Task: estimate the MACE-MPA-0 (machine-learned potential) result for the (110) surface of ZrTiO4 (Pmc21) (7.2 Å film) (remark: doubtful).
Answer: surface energy per unit area 0.4 J/m²

Q: What does PBEsol give for hexagonal ZrN (zirconium mononitride) (P6_3/mmc)?
A: The density of states within about 0.2 eV of the Fermi energy is 0.368 states/eV per atom.

Task: estimate the r2SCAN result for trigonal Zn2BeSSe2 (P3m1).
Answer: calculated direct gap E_g,dir 2.534 eV

Task: estimate the WC result for rhombohedral TaScBa2S6(11-20) surface (R-3) (3.5 Å film) (remark: doubtful: it includes the strain energy of another functional's geometry).
Answer: surface energy per unit area 0.9 J/m²

Task: estimate the LDA result for monoclinic Bi4Se2S3Te (Cm).
Answer: electron effective mass m* 0.18 m_e

Q: What does PBEsol give for orthorhombic WSi2 (tungsten disilicide) (Immm) (under -0.5% of biaxial strain in the (100) plane)?
A: The a-axis lattice constant is 3.186 Å, the cell parameter along the b axis is 3.214 Å and the c is 7.775 Å.

Q: What does SevenNet-l3i5 (machine-learned potential) give for NbTiO4 (Cmmm)?
A: The formation energy per atom is -2.7 eV atom⁻¹.

Task: estimate the PBEsol result for a neutral lattice vacancy in bcc chromium metal (32-atom cell, from the pure elements).
Answer: defect formation enthalpy ΔH_f 3.0 eV
When Cr (Im-3m) is measured, the vacancy formation energy is 2 eV (give or take 0.2, from 296 to 2,049 K, by positron annihilation).

Task: estimate the PBEsol0 result for a substitutional tin impurity at the gallium site in trigonal Al2GaN3 (P3m1) (1 in 4) (remark: doubtful).
Answer: net magnetic moment of the simulation cell (spin only) 0.002 μB and maximum site-projected spin moment 0.000 μB

Task: estimate the r2SCAN result for zirconium carbosulfide MAX phase.
Answer: density of states within about 0.4 eV of the Fermi energy 0.205 states/eV per atom

Task: estimate the SCAN result for Heusler VMn2Al (Fm-3m) (remark: doubtful).
Answer: density of states within about 0.4 eV of the Fermi energy 0.441 states/eV per atom, degree of spin polarisation around E_F 9.26 % and maximum site-projected spin moment 3.285 μB
In experiments on VMn2Al (Fm-3m), the ordered moment is 1.5 μB (L21, for Mn, 298 K, neutron powder diffraction).

Q: What does PBEsol give for the (10-10) surface of hexagonal MnBi (manganese bismuth) (P6_3/mmc) (11.2 Å film)?
A: The work function φ is 4.3 eV.

Task: estimate the PBEsol result for the (110) surface of AlAs (aluminum arsenide) (6.1 Å film).
Answer: EA 5.2 eV
In experiments on AlAs (F-43m), the electron affinity is 3.5 eV (approximate value).

Task: estimate the PBEsol result for orthorhombic CuCo(001) surface (Pmmn) (5.0 Å film).
Answer: magnetic moment 0.8 μB/atom

Task: estimate the rev-vdW-DF2 result for trigonal InSc2N3(10-10) surface (P-3m1) (5.6 Å film) (remark: doubtful: it includes the strain energy of another functional's geometry).
Answer: surface energy per unit area 3.0 J/m²

Task: estimate the BLYP result for Ru5Si3 (Pbam) (remark: doubtful: it includes the strain energy of another functional's geometry).
Answer: formation energy per atom -0.1 eV atom⁻¹